LiBeAs(100) surface in P4/nmm, 11.3 Å thin film by DFT-PBE -> computed minimum direct band gap 1.633 eV
ordered Ge0.1Si0.9 in R3m, neutral silicon on the germanium site, 40-site supercell, μ_Si at the Si-rich limit by DFT-PBE (remark: doubtful: it includes the strain energy of another functional's geometry) -> formation enthalpy 0.04 eV
ScVSi4(110) surface in F222, 8.4 Å thin film by vdW-DF-C09 -> electronic density of states near the Fermi level (within about 0.2 eV) 0.724 states/eV per atom
face-centered cubic ruthenium, substitutional zinc atom, 1 out of 27 by DFT-PBEsol -> electronic density of states near the Fermi level (within about 0.4 eV) 1.046 states/eV per atom
Hf2P2S(10-11) surface in P-3m1, 9.3 Å thin film by DFT-PBE -> electron work function 3.36 eV
Co2NiSi6 in I4/mmm, (100) surface, 5.7 Å film by SevenNet-l3i5 (machine-learned potential) -> surface formation energy 1.56 J m-2
ordered Sn0.5Si0.5O2(010) surface in Cmmm, 12.9 Å thin film by PBE+D3 -> surface formation energy 1.38 J m-2
IrRh3As4I4, two-dimensional structure by DFT-PBEsol -> electron work function 4.60 eV
ordered Cd0.5Zn0.5Te(11-20) surface in R3m, 6.8 Å thin film by PET-MAD-S 1.6 (machine-learned potential) -> surface formation energy 0.32 J m-2
In4GaAs2Sb3 in Cm, zinc-for-indium substitution (site 3 of 4), 1 out of 12 by DFT-r2SCAN -> substitutional energy 0.43 eV
Mo2Fe in Fmmm, (001) surface, 12.9 Å film by PW91 (remark: doubtful: it includes the strain energy of another functional's geometry) -> surface formation energy 3.01 J m-2
nickel(II) sulfide(101) surface in P4_2/mmc, 11.4 Å thin film by DFT (LDA) (remark: doubtful: it includes the strain energy of another functional's geometry) -> surface formation energy 0.83 J m-2
Bi3SbS6, two-dimensional structure by PBE+D3(BJ) (remark: doubtful: it includes the strain energy of another functional's geometry) -> alloy formation energy referenced to the corresponding Sb2S3 and Bi2S3 sheets 12.42 meV atom⁻¹
ZrSiC2(10-10) surface in P6_3mc, 14.2 Å thin film by HSE06@PBE -> computed E_gap 0.69 eV
technetium, film, in (0001) orientation,, roughly 9 Å in thickness, outermost Tc sites occupied by W by DFT-PBE -> electron work function 5.21 eV
AgInSn(010) surface in Cm, 4.3 Å thin film by DFT-PBEsol (remark: doubtful) -> electronic density of states near the Fermi level (within about 0.2 eV) 0.581 states/eV per atom
LiGe2N3 in Cmc2_1, neutral lithium self-interstitial, 36-atom host supercell, chemical potentials taken from the elemental phases by DFT-PBEsol -> formation enthalpy 1.92 eV
ordered In0.75Ga0.25Se in Pm, two-dimensional structure, 2L by PBE+D3(BJ) -> average electron effective mass 0.15 m₀
cadmium tin phosphide(11-20) surface in P3m1, 6.2 Å thin film by DFT-PBEsol -> ionization potential 5.30 eV
rutile germanium dioxide(100) surface, 6.7 Å thin film by DFT (LDA) -> computed E_gap 2.55 eV; vs experiment: bulk GeO2 (rutile, P42/mnm): band gap = 4.6 eV
VPtSi(110) surface in F-43m, 10.3 Å thin film by DFT-PBE (remark: doubtful) -> electronic density of states near the Fermi level (within about 0.2 eV) 0.767 states/eV per atom, degree of spin polarisation around EF 4.42 %, maximum spin magnetic moment on a single atom 1.817 μB
TiMo2TaS8 in Pmm2 by DFT-r2SCAN -> electronic density of states near the Fermi level (within about 0.4 eV) 0.447 states/eV per atom
AlGaO3 in R3c by SevenNet-0 (machine-learned potential) -> formation energy from the elements -2.45 eV/atom
molybdenum mononitride in P6_3/mmc by DFT-PBE -> volume 10.1 Å^3/atom; vs experiment: MoN (P63mc): volume = 10.01 Å³/atom (diffraction)
Mo6PtAl in Pm-3, Si substituting for Al, 1 in 4 by optB86b-vdW (remark: doubtful: it includes the strain energy of another functional's geometry) -> substitutional energy -0.33 eV
Pt8Ge3Si5 in Pm by r²SCAN+SOC -> electronic density of states near the Fermi level (within about 0.4 eV) 0.260 states/eV per atom
Ba2ZrTiO6 in Fm-3m, hafnium-for-zirconium substitution, 1 out of 4 by DFT (LDA) (remark: doubtful: it includes the strain energy of another functional's geometry) -> substitutional energy -0.42 eV
BaMn2P2, (101) film, about 11 Å thick by DFT-PBEsol -> electronic density of states near the Fermi level (within about 0.2 eV) 0.693 states/eV per atom, degree of spin polarisation around EF -38.07 %, maximum spin magnetic moment on a single atom 2.561 μB
ordered K0.4Na0.6Br in I4/mmm, rubidium-for-potassium substitution, 1 out of 10 by DFT-PBE (remark: doubtful: it includes the strain energy of another functional's geometry) -> substitutional energy 0.07 eV
cubic antiperovskite Na3OCl, neutral vacant oxygen site, 35-atom supercell by HSE06@PBE (remark: doubtful) -> computed largest gap near EF 2.291 eV
MoP in P-6m2, (11-20) surface, 4.9 Å film by DFT-PBE -> electronic density of states near the Fermi level (within about 0.2 eV) 0.392 states/eV per atom
boron nitride in P-6m2, two-dimensional structure, 2L by rev-vdW-DF2 (remark: doubtful) -> ionization potential 6.03 eV